compound, space group, system, method, mean atomic volume [Å^3/atom], measured
trigonal Zr₂N, No. 162, -, r2SCAN, 16.0, -
orthorhombic indium monoiodide, No. 63, -, r2SCAN+rVV10, 36.0, volume = 37.20 Å³/atom (diffraction)
trigonal InBiTe, No. 164, -, HSE06, 37.8, -
triclinic Mo₅Ag₄O₁₇, No. 2, -, r2SCAN, 13.8, -
tetragonal Tc₃P, No. 121, -, r2SCAN, 13.6, -
trigonal In₂Mg₂Se₄S, No. 164, -, r2SCAN, 25.5, -
Ca2BiVO6, Cmc21, -, r2SCAN+U, 14.7, -
rhombohedral Ir₇Ni₆, No. 166, -, r2SCAN, 14.5, -
tetragonal germanium(IV) selenide, No. 122, -, r2SCAN, 28.2, -
KTlBr4, Pnna, -, HSE06, 39.1, -
monoclinic Ni₂MgScGe₂, No. 11, no spin, r2SCAN, 15.1, -
monoclinic PdMnO₄, No. 14, -, r2SCAN, 9.8, -
hexagonal SnZnNi₆, No. 187, -, r2SCAN, 11.9, -
monoclinic Na₂Mg₂S₃O₁₂, No. 15, -, r2SCAN, 12.5, -
orthorhombic Ag₄Ba₄Si₂Te₉, No. 55, -, r2SCAN+rVV10, 31.8, -
orthorhombic TaMg₂N₃, No. 36, -, PBE0, 13.2, -
NbS3-I, P-1, no spin, r2SCAN+rVV10, 19.2, -
Mg3Hg2Se5, Imm2, -, r2SCAN, 27.4, -
thiogallate-type cadmium aluminum sulfide, -, -, r2SCAN+rVV10, 22.3, volume = 22.82 Å³/atom (diffraction)
vacancy-ordered double perovskite rubidium hexachlorohafnate, -, -, r2SCAN+rVV10, 28.0, -
monoclinic Ga₂TeSe₂, No. 9, -, rev-vdW-DF2, 27.1, Ga2TeSe2 (I41md): volume = 28.26 Å³/atom (diffraction)
orthorhombic potassium metaniobate, No. 38, -, r2SCAN+rVV10, 12.9, volume = 12.94 Å³/atom (diffraction)
orthorhombic Fe₁₀YSi₂, No. 71, -, r2SCAN, 12.9, -
monoclinic Sc₆SbS₅, No. 12, -, r2SCAN, 19.0, -
Cd2GeTe4, I-4, -, r2SCAN+rVV10, 32.8, -
InAlO3, R-3, -, r2SCAN, 10.5, -
tetragonal MgLi₂F₄, No. 91, -, r2SCAN+rVV10, 9.9, -
orthorhombic antiperovskite Sr₃SiO, -, -, r2SCAN, 25.6, volume = 25.54 Å³/atom (diffraction)
TiNb2C2, P-3m1, -, r2SCAN, 12.6, -
Ca3ZnGe3, C2/m, -, r2SCAN, 22.8, -
monoclinic PrSr₂SbO₆, No. 14, -, HSE06, 14.9, -
monoclinic BaSbAs, No. 11, -, r2SCAN, 33.0, -